Crystal  Symmetry  Case  Theory  V/N [Å3/atom]  experimental value
TiO₂  P6₄22, hexagonal  -  Buckingham (force field)  21.4  TiO2 (P42/mnm): volume 10.38 Å³/atom (diffraction)
purple plague (AuAl₂)  Fm3̄m, cubic  ε_[001] = +1.5%, uniaxial  r2SCAN meta-GGA  18.1  unstrained AuAl2 (Fm-3m): volume 18.00 Å³/atom (diffraction)
Ag₂Te  Cmce, orthorhombic  -  DFT (PBEsol)  22.7  Ag2Te (P21/c): volume 22.58 Å³/atom (295 K, diffraction)
GeSiC  P3m1, trigonal  -  r2SCAN meta-GGA  16.1  -
α-Si3N4  P31c  at 6 GPa  PET-MAD-S 1.6 (machine-learned potential)  10.2  Si3N4 (P31c) at ambient pressure: volume 10.49 Å³/atom (diffraction)
NaLaTe₂  R3̄m, rhombohedral  -  DFT (PBEsol)  33.5  -
Ga₂AlN₃  Cm, monoclinic  biaxial ε∥ = -0.75%, (001) plane  DFT (PBE)  11.3  -
SrMgTi₂O₆  I4mm, tetragonal  -  DFT (PBEsol)  12.4  -
9R Li  R3̄m, rhombohedral  -  MEAM (force field)  21.3  volume 21.06 Å³/atom (20 K, diffraction)
InGa3Se4  P3m1  -  SevenNet-l3i5+D3(BJ) (machine-learned potential)  25.8  -
TaNbC2  P-6m2  -  PET-OMAD-S (machine-learned potential)  12.9  -
MgCl2  P42/mnm  -1% biaxial strain in the (001) plane  SCAN  21.3  unstrained MgCl2 (P-3m1): volume 22.68 Å³/atom (diffraction)